First-principles data

CaY2GeO6 in R-3 was studied in PET-OMat-S (machine-learned potential) (remark: without LO-TO splitting), where its highest phonon wavenumber at q = 0 (without LO–TO splitting) equals 634 cm^-1.
Pb3SiCl2 in C2/m was studied in r2SCAN, where its volume per atom equals 30.3 Å³/atom.
Within HLE16, SiC2N4 in Pn-3m (3 GPa) is found to have a mean clamped-ion dielectric constant of 2.336, a long-wavelength index of refraction (isotropic average) of 1.528 and a birefringence (ne − no) of 0.000.
AlVO4 in P2/c was studied in r2SCAN, where its min. optical phonon freq. at Γ (imag. as negative) equals 127.2 cm^-1, its mean clamped-ion dielectric constant equals 6.269 and its long-wavelength index of refraction (isotropic average) equals 2.504.
Within r2SCAN+rVV10, Sr3Ca3CoCu2Al3 in Cm (at 0.5 GPa) is found to have an electronic DOS in a window of about ±0.4 eV centered on the Fermi energy of 0.838 states/eV per atom.
Cu3Au-type TiIr3 (+1% (111) biaxial strain) was studied in r2SCAN, where its volume per atom equals 14.5 Å³/atom. Measurements on unstrained TiIr3 (Pm-3m) find a volume of 14.21 Å³/atom (diffraction).
Sc2Mn3RuSi4 in C222 was studied in MACE-MPA-0 (machine-learned potential), where its formation energy equals -0.65 eV atom⁻¹.
Bi3PS2 in Immm was studied in MS1, where its volume per atom equals 25.3 Å³/atom.